Simulation summary

At the DFT-PBEsol level, rhombohedral Hf2CN [R-3m, #166] (+0.75% uniaxial strain along [0001]) shows a volume of 11.8 Å³ per atom.
At the PBE+U level, trigonal CuMnCrF6 [P-31c, #163] shows a volume of 12.8 Å³ per atom.
According to DFT (r2SCAN), tetragonal K2ZrWSe6 [P4/mmm, #123] has a calculated energy band gap of 0.00 eV.
According to DFT (r2SCAN), orthorhombic Ti3MoSi4 [Pmmm, #47] has an enthalpy of formation of -0.42 eV atom⁻¹.
According to PET-OMAD-S (machine-learned potential), zinc-blende GaSb [F-43m] has a volume of 28.5 Å³ per atom.
At the PET-OMat-S (machine-learned potential) level, rhombohedral HfSi5N8 [R-3m, #166] shows a volume of 9.4 Å³ per atom.
According to DFT-PBE, tetragonal LaPbAlNbO6 [I-4m2, #119] has a volume of 12.3 Å³ per atom.
At the r²SCAN+rVV10 level, tetragonal Sr2NbSnO6 [I4/m, #87] (remark: doubtful: it includes the strain energy of another functional's geometry) shows an enthalpy of formation of -2.82 eV atom⁻¹.
According to vdW-DF-cx, GeSi3 [P-4m2] has a shear modulus (VRH average) of 56.80 GPa, a Hill Young's modulus E_H of 138.5 GPa, a C11 of 166.1 GPa, a C12 of 26.86 GPa and a C13 of 53.99 GPa.
At the r²SCAN+D3(BJ) level, monoclinic NbTi3Si2Ge2 [Pm, #6] (+1.5% biaxial strain in the (001) plane) shows a calculated energy band gap of 0.00 eV.
At the SevenNet-l3i5 (machine-learned potential) level, cubic Pd3Ru [Pm-3m, #221] shows a shear modulus (VRH average) of 57.96 GPa, a Hill Young's modulus E_H of 158.2 GPa, a C11 of 247.2 GPa, a C12 of 169.2 GPa, a C44 of 75.61 GPa and a VRH Poisson's ratio of 0.365.
At the MACE-MPA-0 (machine-learned potential) level, hexagonal LaAgO3 [P63cm, #185] (remark: doubtful; without LO-TO splitting) shows a top zone-centre optical mode of 571 cm⁻¹.
According to DFT (LDA), hexagonal boron nitride has a calculated minimum direct energy gap of 3.370 eV. Measurements on BN (hexagonal layered, P63/mmc) find a smallest direct gap of 6.36 eV (film, 300 K, photocurrent excitation spectroscopy).
According to DFT-PBE, orthorhombic tantalum pentoxide (Ta2O5) [Pmmn, #59] (+1.5% biaxial strain in the (100) plane) has a longest O bond length in the first coordination shell of 2.262 angstrom and a relative change in the (100) interplanar spacing of -1.122 %.
According to PET-OMat-S (machine-learned potential), rhombohedral lead hafnate (PbHfO3) [R3m, #160] (+2% biaxial strain in the (0001) plane, other dimensions held) has an E_strained − E_unstrained of 11.81 meV atom⁻¹ and a mean in-plane stress σ_∥ (positive = tensile) of 6.201 GPa.
At the PET-OMAD-S (machine-learned potential) level, alpha-NaH2N [Fddd] (+4.5% uniaxial strain along [001]) shows a volume of 11.8 Å³ per atom. When unstrained NaH2N (Fddd) is measured, the volume is 11.79 Å³/atom (diffraction).
At the MACE-MPA-0 (machine-learned potential) level, rhombohedral Ca3Ce3CdPb [R-3m, #166] (remark: without LO-TO splitting) shows a top zone-centre optical mode of 224 cm⁻¹.
According to PBE+U, Cs6V2O7 [P21/c] has a magnetic moment per atom of 0.00 μB/atom.
At the DFT-PBEsol level, In3AlN4 [R3m] (-3% biaxial strain in the (10-10) plane) shows a mean in-plane stress σ_∥ (positive = tensile) of -8.036 GPa.
According to PBE+D3(BJ), trigonal Sn2PtS4Se2 [P3m1, #156] (at 1 GPa) has a unit-cell parameter a of 3.690 angstrom, a unit-cell edge length c of 16.06 angstrom, a D_calc of 6.300 g/cc, an average nearest-neighbour interatomic distance of 2.552 angstrom, a shortest bond length from Sn to its first coordination sphere of 2.578 angstrom and a longest Sn bond length in the first coordination shell of 2.676 angstrom.
According to DFT-PBEsol, tetragonal In3GaAl2Sb6 [P-4m2, #115] (-1% biaxial strain in the (001) plane) has a unit-cell parameter a of 4.444 angstrom, a unit-cell edge length c of 19.09 angstrom, a D_calc of 5.281 g/cc, an average nearest-neighbour interatomic distance of 2.703 angstrom, a shortest bond length from Sb to its first coordination sphere of 2.667 angstrom and a longest Sb bond length in the first coordination shell of 2.797 angstrom.
According to GLLB-SC, tetragonal Ga4Al2P3Sb3 [P-4m2, #115] has a calculated energy band gap of 0.73 eV.
According to DFT-PBEsol, trigonal TaHfSi [P3212, #153] has an enthalpy of formation of -0.35 eV atom⁻¹.
At the DFT (LDA) level, trigonal ordered WS0.5Se1.5 [P3m1, #156] shows an enthalpy of formation of -0.70 eV atom⁻¹.
At the rVV10 level, trigonal Ge2As2Te5 [P-3m1, #164] (-1.2% biaxial strain in the (0001) plane) shows a relative change in the (0001) interplanar spacing of 1.267 %.
According to MACE-MPA-0 (machine-learned potential), Al4As3Sb [Cm] has an enthalpy of formation of -0.38 eV atom⁻¹.
At the SevenNet-l3i5 (machine-learned potential) level, orthorhombic BePbSeS [Pmm2, #25] shows an enthalpy of formation of -0.55 eV atom⁻¹.
At the DFT-PBE level, L12 PtAu3 [Pm-3m] shows a D_calc of 18.63 g/cc, an average nearest-neighbour interatomic distance of 2.915 angstrom, a unit-cell parameter a of 4.122 angstrom and an average Au-site bond length (12 nearest neighbors) of 2.915 angstrom.
According to Tersoff (force field), GeSi7 [P-43m] (+1% uniaxial strain along [111]) has an E_strained − E_unstrained of 1.051 meV atom⁻¹ and a uniaxial stress σ (positive in tension) of 1.665 GPa.
At the DFT (r2SCAN) level, Cd3HgTe4 [Pm] (remark: doubtful: it includes the strain energy of another functional's geometry) shows an enthalpy of formation of -0.46 eV atom⁻¹.
At the DFT (LDA) level, kesterite-type CZTS shows a volume of 19.0 Å³ per atom. Experiment gives it a volume of 20.02 Å³/atom (293 K, diffraction).
According to GW (G0W0@PBEsol), CaMg2Bi2 [P-3m1] (+1% uniaxial strain along [1-100], other dimensions held) has a calculated minimum direct energy gap of 0.952 eV.